DFT results

Crystal, Symmetry, Case, Functional, Remark, Calculated band gap [eV], experimental value
Ge1 Ir1 Zn2, #194, -, v2-sregTM, -, 0.0, -
ordered Si0.5Ge0.5 (001) surface, #12, "hydrogen-terminated film, 20.1 Å thick", DFT-LDA, doubtful: the cell's symmetry or starting geometry may have kept it from a lower structure, 0.7, "Si0.5Ge0.5 (alloy, amorphous): optical gap 1.43 eV (film, hydrogenated a-Si,Ge:H, about 50 at.% Ge, magnetron sputtered, Tauc plot)"
Sb2 Sr1 Zn1 (010) surface, #62, thickness t = 10.9 Å, HSEsol, -, 0.0, -
ZnBi2O6, P-31m, "(10-10) surface, 9.5 Å film", HSE, -, 1.8, "bulk ZnBi2O6 (P42/mnm): band gap 1.7 eV (powder, optical band gap)"